Simulation summary

Sc4GaC2Sb in P-6m2, no. 187, neutral Sb monovacancy, 32 atoms per supercell by PBEsol → D(E) averaged from about 0.4 eV below to about 0.4 eV above EF 0.468 states/eV per atom
YBiV2O8 in I-4m2, (100) surface, 3.6 Å film by HSE12+SOC → conduction band minimum below the vacuum level 3.49 eV
YbCu4Cd in F-43m, no. 216, neutral Cd-on-Yb antisite, pure-element reservoirs, 24-atom supercell by HSE06 (remark: doubtful: it includes the strain energy of another functional's geometry) → formation energy 0.54 eV
LiZnBO3 in P-1, no. 2, neutral O monovacancy (site 5 of 6), 48 atoms per supercell by r²SCAN → average outward relaxation of the first-neighbor shell around the defect -0.121 Å, largest displacement magnitude among host-lattice atoms 0.518 Å
rock-salt AgBr in Fm-3m, neutral Ag vacancy, 32-atom cell by optB88-vdW → calculated max. energy gap near EF 0.774 eV, calculated energy gap between occupied and unoccupied states 0.000 eV; vs measured: undoped AgBr (Fm-3m): band gap 2.5 eV (powder, UV-vis diffuse reflectance)
TaNb2WS8 in Pmm2, no. 25 by r²SCAN+D3(BJ) → mean atomic volume 19.1 Å3/atom
NiSe4S2F2 in Cm, no. 8 by rev-vdW-DF2 → formation energy from the elements -0.52 eV atom⁻¹
Ba3Zn4Si4 in Immm, no. 71, neutral interstitial Zn, 33 atoms per supercell by r²SCAN → D(E) averaged from about 0.4 eV below to about 0.4 eV above EF 0.272 states/eV per atom
Pd2AsTe in P21/c, (100) surface, 8.1 Å film by HSE06 → calculated electronic band gap 0.00 eV
MoPt2Ag in P4/mmm, no. 123 by PET-MAD-S 1.6 (machine-learned potential) → bulk modulus B0 160 GPa
CoAg2Ni6Cu6 in Fmm2 by EAM (force field) → GH 43.66 GPa, E_Hill 117.4 GPa, highest Γ-point phonon frequency of the simulation cell 274.5 cm^-1, mixing enthalpy with respect to I4mm CoNi2Cu2 and I4mm AgNi2Cu2 19.68 meV atom⁻¹, VRH Poisson's ratio 0.344, longitudinal wave speed cL in a polycrystal 4.503 km/s
CrRu3 in P6_3/mmc, no. 194 by rev-vdW-DF2 → D(E) averaged from about 0.4 eV below to about 0.4 eV above EF 1.076 states/eV per atom